Calculated properties

compound  symmetry  system  measured  method  remark  result
W2Ta  P-3m1  (10-10) surface, 11.8 Å film  -  PBE  -  specific surface energy 3.37 J m-2
AuBe5-type ZrCu5  -  neutral Cu vacancy (16-fold site), 24-atom host supercell, Zr-rich regime  -  PET-OMAD-S (machine-learned potential)  -  defect formation enthalpy ΔHf 1.60 eV
Al3B3N3SbP2  P-62m  -  -  PET-OMAD-S (machine-learned potential)  doubtful: it includes the strain energy of another functional's geometry  formation energy per atom -0.24 eV atom⁻¹
ordered Ga0.2Al0.8P  Cm  Ge substituting for Al (site 1 of 2), site fraction 1/12  -  r2SCAN  -  ΔE_sub 2.44 eV
SnSi3Ge4  P-43m  -  -  GFN1-xTB (tight binding)  -  transverse elastic wave velocity in the polycrystal 2.749 km/s; θD from the mean sound velocity 317.1 K
W2S3Se  Cm  sheet, 3 layers  -  PBE+D3(BJ)  doubtful  ionisation energy 5.51 eV
bismuth pentafluoride  I4/m  -  a = 6.581, c = 4.229 Å (diffraction), density 5400 kg/m³ (298 K)  PBE+D3(BJ)  -  lattice constant c 4.336 Å; density 5.228 g/cm³; average nearest-neighbor distance ⟨dNN⟩ 2.020 Å; average distance between Bi and its 6 nearest neighbours 2.050 Å
As1 Cu1 Si1 Zr1(100) slab  P4/nmm  film 7.3 angstroms in thickness  -  PBE  -  electron work function 4.51 eV
NiCu2  Fm-3m  (110) surface, 9.4 Å film  -  LDA  -  specific surface energy 1.71 J m-2
Cd3 S1 Se1 Te1  Imm2  -  -  PBE+D3(BJ)+SOC  doubtful: the gap is so narrow that the bands may be inverted  reciprocal of the direction-averaged inverse hole effective mass 0.084 m_0
gallium(II) sulfide  -  Sb substituting for S in a sheet, site fraction 1/18  -  PBE  -  largest single-site spin moment (m_max) 0.156 μB
Al2 As2 Ga3 In1 Sb4  Cm  -  -  PBE  -  excess enthalpy over a mechanical mixture of Cm Ga2AlAsSb2 and Cm In2AlAsSb2 0.827 meV per atom